cubic perovskite TlMnCl3 (Pm-3m), neutral Li interstitial, 30-atom cell, from the pure elements; r²SCAN+rVV10; formation energy: 0.27 eV
cubic Ga4As3Bi (P-43m, cubic), Sn atom occupying a Bi lattice site (Sn_Bi), 1/4 substitution; DFT (r2SCAN) (remark: doubtful); substitution energy: 0.37 eV
tetragonal Y2ScCu3 (101) (P4/mmm, tetragonal), film thickness 6.4 Å; DFT (r2SCAN); surface energy: 1.48 J/m2
RuIr5 (P4/mmm); DFT (r2SCAN); calculated band gap: 0.00 eV
Ba2TiSnO6 (Amm2), Sr substituting for Ba, 1 in 6; DFT (r2SCAN); lattice constant a: 8.045 Å; lattice constant b: 5.774 Å; lattice constant c: 5.801 Å; mean distance from the doped site to its 12 nearest neighbours: 2.849 Å; change in volume per atom: -1.066 %
monoclinic Sc2PdZn6 (110) (C2/m, monoclinic), film thickness 9.5 Å; BLYP; work function: 3.21 eV
trigonal Zr4Sn2CN (11-20) (P-3m1, trigonal), film thickness 8.3 Å; DFT (LDA); work function: 3.74 eV
trigonal GdH3, neutral H vacancy (V_H) (5-fold site), 24 atoms/cell; DFT (r2SCAN) (remark: doubtful); spin polarisation near the Fermi level: 42.55 %
orthorhombic RbNbS3 (010) (Cmc2_1, orthorhombic), film thickness 12.1 Å; AM05 (remark: doubtful: the cells may differ in a second way, such as a distortion that only some of them made, so their differences needn't come from the stated change); calculated band gap: 0.00 eV
NbWS3Se, neutral Se on the S site (Se_S) (site 2 of 3) in a sheet, 36 atoms/cell; DFT (r2SCAN); height between the outermost atoms: 3.438 Å; mean outward shift of the defect site's first shell of neighbours: 0.015 Å; largest shift of a host atom: 0.069 Å
Be2Mg5ZnS8 (C2); DFT (r2SCAN); formation energy: -1.43 eV/atom
tetragonal Al2SiTe (I-42d, tetragonal); PET-OMAD-S (machine-learned potential); volume: 26.1 Å³/atom
hexagonal WCoGe (10-10) (P-62m, hexagonal), film thickness 15.6 Å; DFT (r2SCAN); work function: 4.41 eV
monoclinic LaNi2O4 (C2/c, monoclinic), Ba atom occupying a La lattice site (Ba_La), 1/4 substitution; DFT (PBEsol) (remark: doubtful: the cell isn't fully relaxed); density of states within about 0.4 eV of the Fermi level: 0.619 states/eV per atom; spin polarisation near the Fermi level: -58.11 %; net spin moment of the cell: 5 μB; largest spin moment on one atom: 0.469 μB
triclinic Cd3Zn3S5Se (P1, triclinic), neutral Zn vacancy (V_Zn) (site 1 of 3), pure-element reservoirs, 24-atom supercell; DFT (PBEsol) (remark: doubtful: it relaxed to a cell whose proportions differ from the given one's by over 8%); formation energy: 3.48 eV
Sr2TiO3F2 (P4/nmm), (100) surface, 9.4 Å film; DFT (r2SCAN); calculated band gap: 2.98 eV; vs measured: bulk Sr2TiO3F2 (P4/nmm): band gap = 3.36 eV (powder, 295 K, diffuse reflectance)
monoclinic InGaS3 (Cc, monoclinic); DFT (PBEsol) (remark: doubtful); hole mass (harmonic mean over directions): 0.669 m_e
orthorhombic InAl3P2As2 (Amm2, orthorhombic), neutral Al vacancy (V_Al) (site 1 of 2), 32 atoms/cell; DFT (LDA); calculated widest gap near the Fermi level: 0.422 eV; calculated gap between filled and empty levels: 0.000 eV
orthorhombic ZrNb2C3 (Immm, orthorhombic); HSE12s+SOC; density of states within about 0.2 eV of the Fermi level: 0.262 states/eV per atom
hexagonal SrPtGa (P6_3/mmc, hexagonal); HISS; density of states within about 0.4 eV of the Fermi level: 0.475 states/eV per atom
tetragonal PdNi2Zn3 (110) (P4/mmm, tetragonal), film thickness 7.8 Å; GAM (remark: doubtful); density of states within about 0.2 eV of the Fermi level: 0.605 states/eV per atom
inverse Heusler Mn2CoGe (F-43m, cubic), Zn atom occupying a Co lattice site (Zn_Co), 1/8 substitution; DFT (r2SCAN) (remark: doubtful); substitution energy: -1.58 eV
Li5NBr2 (Immm), (010) surface, 12.0 Å film; HISS; ionization energy: 4.01 eV
orthorhombic NbPtSi (Pnma, orthorhombic); PET-OMat-S (machine-learned potential); volume: 15.4 Å³/atom; vs measured: volume = 15.00 Å³/atom (diffraction)
tetragonal CoAgCu4 (110) (P4mm, tetragonal), film thickness 7.3 Å; r²SCAN+rVV10; density of states within about 0.2 eV of the Fermi level: 0.417 states/eV per atom; largest spin moment on one atom: 2.012 μB
orthorhombic MgPb2Sn2Se5 (100) (Imm2, orthorhombic), film thickness 8.3 Å; hybrid DFT (HSE06); mean distance to the nearest neighbour: 2.714 Å; distance between the film's outermost nuclei: 6.568 Å; shortest distance between two atoms: 2.509 Å
tetragonal YRhPt2 (P4/mmm, tetragonal), neutral Pt on the Y site (Pt_Y), pure-element reservoirs, 32-atom supercell; r²SCAN+SOC (remark: doubtful: it includes the strain energy of another functional's geometry); formation energy: 3.66 eV
K2NaSbO4 (I-4), (100) surface, 6.1 Å film; DFT (LDA) (remark: doubtful: it includes the strain energy of another functional's geometry); surface energy: 0.42 J/m2
rhombohedral Zr3N2 (R3m, rhombohedral); DFT (PBEsol); density of states within about 0.4 eV of the Fermi level: 0.655 states/eV per atom
monoclinic Hf2TaSe3Te3 (Cm, monoclinic), neutral Ta on the Hf site (Ta_Hf) (next to 2 Se and 4 Te), 27 atoms/cell; r²SCAN+D3(BJ); mean outward shift of the defect site's first shell of neighbours: -0.042 Å; largest shift of a host atom: 0.214 Å
Cs2AgCuO4 (Amm2), neutral Cs vacancy (6-fold site), 32-atom cell, from the pure elements; DFT (PBEsol); formation energy: 3.78 eV
tetragonal TaTiWMo5 (P4_2/mmc, tetragonal); hybrid DFT (HSE06); calculated band gap: 0.00 eV